compound  space group  case  measured  theory  result
EuCo2P2  I4/mmm  -  band gap 0 eV (a metal, no gap)  r²SCAN  calculated band gap 0.00 eV
BaRu3Si2  P6/mmm  -  -  r²SCAN  net magnetic moment 0.00 μB per atom
MoTh2(312)  I4/mcm  -  -  r²SCAN+rVV10  work function 3.21 eV
RbGaO2  R-3m  -  -  HSE06  calculated least direct gap 4.74 eV
β-BeO(100)  -  -  -  r²SCAN+rVV10  ionization potential 7.23 eV
W5B2  Cmmm  (061) surface  -  r²SCAN  surface energy 3.20 J/m²
CaGe2Ir2(001)  I4/mmm  -  -  r²SCAN+rVV10  work function 2.35 eV
ZnTe, doped with 10^18.5 cm⁻³ P, grown at 1000 °C with anion share 0.3  -  -  -  Ours   (r²SCAN)  log10 of the holes per cm³ 18.51; log10 of the compensating charge per cm³ 12.79; log10 of the solubility per cm³ 20.36; supersaturation -0.955 eV